Computed values

LaRhNiP2 (P4/nmm), (100) surface plane, 8.1 Å film by r2SCAN+rVV10 → calculated band gap 0.0 eV
AuCuSeS3 (P21/m), (001) surface plane, 22.9 Å film by HSE → calculated band gap 1.2 eV
KAuS2 (P4/mbm) by HSE → calculated band gap 2.2 eV
Ga4Se3Te3 (Cm), (010) surface plane, 4.0 Å film by GGA-PBEsol → calculated band gap 1.5 eV
GaAl2N3 (Cc) by HSE → calculated band gap 4.6 eV; vs measured: GaAl2N3 (alloy, P63mc): band gap 4.87 eV (film, optical transmittance and reflectance)
Hf7Ti5N16 (Pm) by GW (G0W0@r2SCAN) → calculated band gap 1.5 eV
Ca4FeO5 (I4/m), (001) surface plane, 9.4 Å film by GGA-PBEsol → calculated band gap 0.0 eV
ZrMn2P2 (I4/mmm), (100) surface plane, 7.6 Å film by GGA-PBEsol (remark: doubtful) → calculated band gap 0.0 eV
Zr4SiC2P (P-6m2), (11-20) surface, 5.0 Å film by HSE → calculated band gap 0.0 eV
In7GaSe8 (Cm) by HSE06+D3(BJ) → calculated band gap 1.2 eV
Mo2S3Te (Pmc21) by HSE → calculated band gap 1.2 eV
Zr4PtSi (P4/mcc) by r²SCAN → calculated band gap 0.0 eV
MgSc4Zr (P4/mmm), (110) surface, 11.3 Å film by HSE → calculated band gap 0.0 eV
TaRhP (Pnma), (001) surface, 7.1 Å film by HISS → calculated band gap 0.0 eV; vs measured: bulk TaRhP (C37 (Co2Si type), Pnma): band gap 0 eV (a metal, no gap)
FeCoZn, slab cut parallel to the (110) plane, about 10 Å thick, with Rh for the outermost Co by HSE → calculated band gap 0.0 eV
InSb, slab cut parallel to the (110) plane, about 8 Å thick, with P for the outermost Sb by GGA-PBEsol → calculated band gap 0.0 eV
PdNi5 (P-3m1) by HSE → calculated band gap 0.0 eV
NaLuRhSb (Imm2) by HSE → calculated band gap 0.3 eV
Ti6SnSb2, slab cut parallel to the (10-10) plane, about 12 Å thick (on the ordered crystal's own axes), with Zr for the outermost Ti by PBEsol+DMFT → calculated band gap 0.0 eV
FeMn3Co2Pt4 (Amm2) by PBEsol+DMFT (remark: not the ground state) → calculated band gap 0.0 eV
Ta10Nb3 (P-1), (010) surface plane, 5.4 Å film by HSE → calculated band gap 0.0 eV
LiAg3Ru2O6 (C2/m), (010) surface plane, 8.9 Å film by HSE12 → calculated band gap 0.0 eV; vs measured: bulk LiAg3Ru2O6 (C2/m): band gap 0.1 eV (powder, optical conductivity)
CdSn3Se4 (R-3m), (10-10) surface plane, 3.6 Å film by HISS → calculated band gap 1.0 eV
ScPt2In, slab cut parallel to the (110) plane, about 9 Å thick, with Al for the outermost In by DFT-LDA → calculated band gap 0.0 eV